First-principles data

In3Ga4P6As in Cm, neutral vacancy on the In sublattice (site 3 of 3), 28-atom supercell
functional: hybrid DFT (HSE06)
remark: doubtful: the moment doesn't fit the electron count, so bands are partly filled on this k-mesh
calculated largest eigenvalue gap in the neighborhood of the Fermi level: 0.852 eV
calculated energy gap between occupied and unoccupied states: 0.000 eV
net magnetic moment of the simulation cell (spin only): 2 μ_B
largest on-site spin moment: 0.465 μ_B

Ge4RuP4 in P1, As substituting for P (site 4 of 4), 1 in 16
functional: DFT (PBEsol)
calculated largest eigenvalue gap in the neighborhood of the Fermi level: 0.957 eV
calculated energy gap between occupied and unoccupied states: 0.957 eV

beta-InSe in P63/mmc, Si substituting for In, 1 in 16
functional: DFT-LDA
remark: doubtful: it includes the strain energy of another functional's geometry
substitutional energy: 1.5 eV

Y4ScAs5 in I4/m, (001) surface, 8.5 Å film
functional: r²SCAN+SOC
electron affinity (EA): 3.8 eV

Y2ZrZn3 in P-3m1, neutral Zr-on-Y antisite, 36-atom cell
functional: hybrid DFT (HSE06)
DOS within ~0.4 eV of E_F: 0.666 states/eV per atom

WVS3Te in P3m1, P substituting for S (site 5 of 6), 1 in 18
functional: HSE06+D3(BJ)
largest on-site spin moment: 1.193 μ_B

RuPtO4 in I41md, neutral vacancy on the Pt sublattice, vs. pure elements, 24 atoms/cell
functional: hybrid DFT (HSE06)
remark: doubtful: it includes the strain energy of another functional's geometry
formation energy: 4.7 eV

Sc5Se4 in I4/m, Br incorporated on the Se sublattice, 1 in every 12 substituted
functional: DFT (PBEsol)
DOS within ~0.4 eV of E_F: 0.811 states/eV per atom

CsRh2As2 in I4/mmm, (101)-oriented surface, d_slab = 7.7 Å
functional: SevenNet-l3i5 (machine-learned potential)
E_surf: 0.5 J/m^2

Rb2PdCl3I in Amm2, (110)-oriented surface, d_slab = 10.3 Å
functional: DFT (r2SCAN)
E_surf: 0.2 J/m^2

KTlCu2Cl4 in I222, (010)-oriented surface, d_slab = 11.0 Å
functional: WC
ionization potential (IP): 5.9 eV

W2Se3Te in P2/m, As incorporated on the Te sublattice, 1 in every 4 substituted
functional: vdW-DF2
remark: doubtful
net magnetic moment of the simulation cell (spin only): 0.001 μ_B
largest on-site spin moment: 0.000 μ_B

Ba3Zn2Sn2 in C2/m, Cs substituting for Ba (8-fold site), 1 in 12
functional: DFT (PBEsol)
substitutional energy: 1.3 eV

ScZrTe in P4/nmm, (100)-oriented surface, d_slab = 12.2 Å
functional: mBEEF
calculated energy band gap: 0.0 eV

BaAg2InSn in Imm2, (100) surface, 9.4 Å film
functional: DFT (r2SCAN)
E_surf: 0.7 J/m^2

CaLa2HfO6 in P21/c, (010)-oriented surface, d_slab = 6.0 Å
functional: DFT (r2SCAN)
ionization potential (IP): 5.3 eV

zinc blende ZnTe, Pt incorporated on the Zn sublattice, 1 in every 16 substituted
functional: hybrid DFT (HSE06)
calculated largest eigenvalue gap in the neighborhood of the Fermi level: 1.426 eV
calculated energy gap between occupied and unoccupied states: 0.000 eV
lab value: undoped ZnTe (F-43m): band gap = 2.26 eV

Ba5Se3STe in Cm
functional: DFT (PBEsol)
atomic volume: 36 A^3/atom

RuNi4 in I4/m, (110)-oriented surface, d_slab = 7.9 Å
functional: DFT (r2SCAN)
DOS within ~0.2 eV of E_F: 1.637 states/eV per atom

K2NiF4-type Sr2RuO4, K incorporated on the Sr sublattice, 1 in every 10 substituted
functional: DFT (r2SCAN)
DOS within ~0.4 eV of E_F: 0.476 states/eV per atom

La4Te3S5 in P2
functional: DFT (r2SCAN)
ρ: 5.698 g/cc
mean nearest-neighbour distance: 2.899 Å
length of lattice vector a: 4.290 Å
b: 8.699 Å
unit cell dimension c: 8.580 Å
cell angle beta (conventional cell): 90.13 deg

Ti2ZrMoSe8, 2D sheet
functional: DFT (r2SCAN)
DOS within ~0.4 eV of E_F: 0.271 states/eV per atom
spin polarisation near the Fermi level: 53.61 %
largest on-site spin moment: 1.640 μ_B

beta-Li3TaO4 in C2/c, Sn incorporated on the Ta sublattice, 1 in every 4 substituted
functional: DFT (r2SCAN)
substitutional energy: 7.6 eV

NiPtO3 in R-3
functional: AM05
remark: not the ground state; doubtful: the gap is so narrow that the bands may be inverted
electron band mass: 2.37 m_e